Computed values

Calculations on SnSi₄CGe₄ (#1) with PBEsol (remark: doubtful: the gap is so narrow that the bands may be inverted) yield a direction-averaged hole mass mh (harmonic mean) of 0.149 mₑ.

Calculations on Y₆Al₂N (#225) with r²SCAN+SOC yield a density of electronic states g(E) within roughly 0.2 eV on either side of the Fermi level of 0.789 states/eV per atom.

With HSE12s, we obtain for cadmium incorporated on the palladium sublattice (CdPd) (site 2 of 3) in SrPd₁₂ (#71) (1 in 24) a density of electronic states g(E) within roughly 0.4 eV on either side of the Fermi level of 0.752 states/eV per atom.

With HISS, we obtain for Rh substituting for Pt (site 3 of 3) in a sheet of VPt3S2Se6 (11.1% Rh) (remark: doubtful) an ionisation energy of 6.3 eV.

Calculations on the (100) surface of TiBi2 (Fddd) (4.3 Å film) with r2SCAN yield a mean nearest-neighbour distance of 2.787 angstrom, a distance between the top and bottom atomic planes of the slab of 4.277 angstrom and a shortest interatomic contact of 2.674 angstrom.

Calculations on a (110)-oriented surface of Ir₄RhAl₅ (#123) (8.5 Å film) with PBEsol yield a density of electronic states g(E) within roughly 0.2 eV on either side of the Fermi level of 0.416 states/eV per atom.

With r2SCAN, we obtain for iodine incorporated on the tellurium sublattice (ITe) (site 2 of 4) in BaCu₆SeTe₆ (#3) (1 in 12) a substitution energy E_sub of -0.3 eV.

With HSE06, we obtain for Te substituting for As (site 1 of 2) in In2Ga2PAs3 (C2) (1 in 12) (remark: doubtful) a substitution energy E_sub of 1.0 eV.

With LDA, we obtain for Ba2HfSe4 (P21/m) (remark: doubtful: it includes the strain energy of another functional's geometry) a formation enthalpy of -1.7 eV per atom.

With GW (G0W0 from r²SCAN), we obtain for chalcopyrite AgAlS₂ (#122) a theoretical Eg of 3.2 eV. Experiment gives AgAlS2 (I-42d) a band gap of 3.13 eV (chalcopyrite).

Calculations on a (001)-oriented surface of Sc₄O₅ (#87) (4.3 Å film) with HSE06 (remark: doubtful: it includes the strain energy of another functional's geometry) yield a surface energy of 0.9 J m⁻².

Calculations on a neutral vacant oxygen site (VO) (site 2 of 4) in Ag₃AsO₄ (#2) (32-atom cell) with WC yield a theoretical max. energy gap near EF of 0.731 eV and a theoretical occupied-unoccupied gap of 0.731 eV. In the lab, undoped Ag3AsO4 (P-43n) shows a band gap of 1.6 eV (powder).